DFT results

DFT (LDA) run on Ge2SnSe2Te (space group I4/mmm) finished: density ρ = 6.202 g/cm^3, ⟨d_NN⟩ = 2.748 Å, unit-cell edge length a = 4.127 Å, unit-cell edge length c = 17.28 Å, average nearest-neighbor distance at the 6-coordinate Ge site = 2.893 Å
DFT-PBE run on Li2MnCo3O8 (space group R3m) finished: density ρ = 4.721 g/cm^3, ⟨d_NN⟩ = 1.861 Å, unit-cell edge length a = 5.675 Å, unit-cell edge length c = 14.13 Å, average nearest-neighbor distance at the 4-coordinate Mn site = 1.867 Å
DFT-r2SCAN run on ordered Mg0.6Zn0.4S0.6Se0.4 (space group #8) finished: density ρ = 3.357 g/cm^3, ⟨d_NN⟩ = 2.398 Å, unit-cell edge length a = 13.27 Å, unit-cell edge length b = 3.997 Å, unit-cell edge length c = 9.803 Å, interaxial angle β in the conventional cell = 119.5 °
DFT-PBE run on Co3FeNi4 (space group #10) finished: density ρ = 8.829 g/cm^3, ⟨d_NN⟩ = 2.489 Å, unit-cell edge length a = 4.325 Å, unit-cell edge length b = 4.988 Å, unit-cell edge length c = 4.330 Å, interaxial angle β in the conventional cell = 109.8 °
DFT-PBEsol run on TaNbCl8 (space group P422) finished: density ρ = 3.275 g/cm^3, ⟨d_NN⟩ = 2.514 Å, unit-cell edge length c = 5.716 Å, average nearest-neighbor distance at the 5-coordinate Cl site = 2.827 Å
DFT-PBEsol run on B2CoMnPt2 (space group #8) finished: density ρ = 13.68 g/cm^3, ⟨d_NN⟩ = 2.106 Å, unit-cell edge length a = 7.498 Å, unit-cell edge length b = 4.513 Å, unit-cell edge length c = 5.299 Å, interaxial angle β in the conventional cell = 134.6 °
DFT-r2SCAN run on hexagonal O3Y2 (space group #164) finished: density ρ = 5.538 g/cm^3, ⟨d_NN⟩ = 2.270 Å, unit-cell edge length a = 3.656 Å, unit-cell edge length c = 5.848 Å, minimum Y–neighbor distance d_min = 2.197 Å [experiment: O3Y2 (cubic, Ia-3): density = 5 g/cm³]
DFT-PBE run on SnSe2O6 (space group P21/c) finished: density ρ = 4.284 g/cm^3, ⟨d_NN⟩ = 1.767 Å, unit-cell edge length a = 4.924 Å, unit-cell edge length b = 8.728 Å, unit-cell edge length c = 7.299 Å, interaxial angle β in the conventional cell = 112.9 ° [experiment: density = 4.68 g/cm³ (β, monoclinic, single crystal, calculated from X-ray cell), a = 4.784, b = 8.529, c = 6.943 Å (single crystal, single-crystal X-ray diffraction, on the paper's own axes)]